Computed values

At the DFT-PBEsol level, Hf4NbC4 (space group I4/m, #87) (-3% biaxial strain in the (001) plane, other dimensions held) shows an average DOS within approximately ±0.2 eV of the Fermi level of 0.445 states/eV per atom, an E_strain of 44.18 meV atom⁻¹ and a ⟨σ_∥⟩ (tension positive) of -19.05 GPa. At the DFT-HSE06 level, Hf3GeO8 (space group I-42m, #121) (on the lattice of Hf3SiO8) shows a bulk modulus K of 251 GPa. Experimentally, C6H14N8NiO2 (P21/c) has a = 5.438, b = 6.677, c = 15.437 Å (single crystal, 100 K, single-crystal X-ray diffraction, on the paper's own axes). According to r²SCAN+rVV10, C6H14N8NiO2 (space group P21/c) (at 2 GPa) (remark: doubtful) has a cell length b of 6.501 Å, a lattice parameter c of 14.29 Å and a relative volume variation of -8.444 %. At the TASK level, BaAlGeH (space group P3m1, #156) shows a m_e* of 0.46 m_0. At the EAM (force field) level, Fe3Pd2Pt4Ni3 (space group P2/m) (remark: without LO-TO splitting) shows a highest Γ-point phonon frequency of 252 cm^-1. At the DFT-r2SCAN level, Cs2NaInBr6 (space group Fm-3m) shows a bulk modulus K of 19 GPa. According to DFT-PBEsol, Ba2Au2Sn (space group C2/c, #15) has a computed bandgap energy of 0.00 eV. According to DFT-PBEsol, AlRuO3 (space group Pm-3m, #221) (remark: doubtful: two programs disagree under PBEsol) has an extinction coefficient k at 193 nm of 1.987. According to r²SCAN+D3(BJ), Ga7AlSe5S3 (space group P3m1, #156) has a cell volume per atom of 23.4 Å³/atom. At the DFT-r2SCAN level, MgKCl3 (space group R-3) shows a formation energy from the elements of -2.17 eV/atom. At the HSE06+BSE level, BaMgO2 (space group P4/nmm) shows a refractive index at λ = 589 nm from the Bethe–Salpeter equation of 2.021. According to DFT-r2SCAN, TiRhCoCu (space group F-43m) has a cell volume per atom of 12.9 Å³/atom. According to HSE03+SOC, W2NiPt (space group Pmm2, #25) (at 2 GPa) has a cell volume per atom of 14.1 Å³/atom. According to r²SCAN+D3(BJ), C16H4Br4N4 (space group P-1, #2) (+2.4% biaxial strain in the (100) plane) (remark: doubtful) has a m_e* of 2.64 m_0. At the r²SCAN+D3(BJ) level, TiNb2MoS8 (space group Imm2) (at 1 GPa) shows a lattice parameter a of 3.266 Å, a cell length b of 23.87 Å, a lattice parameter c of 5.715 Å, a density of 4.370 g/cm3, an average nearest-neighbor distance of 2.431 Å and a shortest Nb–neighbor distance in the first coordination shell of 2.454 Å. According to PBEsol+DMFT, Hf3Nb (space group Cmcm, #63) has a largest long-lived d-shell local moment in the paramagnetic state of 0.137 μB, a maximum instantaneous local moment of a d shell of 1.753 μB and a mass enhancement m*/m of 1.048. At the DFT-r2SCAN level, ordered Mn2Ga0.5In0.5 (space group Cmmm, #65) shows an average DOS within approximately ±0.2 eV of the Fermi level of 0.987 states/eV per atom. At the PET-MAD-S 1.6 (machine-learned potential) level, Ga7PAs4Sb2 (space group R3m, #160) shows a bulk modulus K of 60 GPa. At the DFT-PBEsol level, Ca2Ir4InGe3 (space group P-4m2, #115) shows a C33 of 209.1 GPa, a C44 of 35.35 GPa, a Poisson's ratio (Voigt–Reuss–Hill average) of 0.369, a longitudinal acoustic velocity (polycrystalline average) of 4.292 km/s, a v_t (polycrystal) of 1.955 km/s and a Debye temperature from elastic constants of 248.4 K. When unstrained Pd (Fm-3m) is measured, the volume is 14.75 Å³/atom (diffraction). According to GFN1-xTB (tight binding), Pd (palladium) (-0.75% biaxial strain in the (111) plane) has a cell volume per atom of 15.8 Å³/atom. At the DFT-PBEsol level, In4SnSe4 (space group Pa-3, #205) shows a m_e* of 0.11 m_0. Measurements on BaFe4O7 (P63/m) find a volume of 13.27 Å³/atom (diffraction). At the DFT-r2SCAN level, BaFe4O7 (space group P6_3/m, #176) (remark: not the ground state) shows a cell volume per atom of 13.5 Å³/atom. According to DFT-HSE06, Fe2Te3 (iron(III) telluride) (space group R-3, #148) has a total magnetic moment per atom of 0.70 Bohr magnetons per atom. At the PET-MAD-S 1.6 (machine-learned potential) level, BaSrAu2S2H2 (space group P4mm) (remark: without LO-TO splitting) shows a highest Γ-point phonon frequency of 896 cm^-1.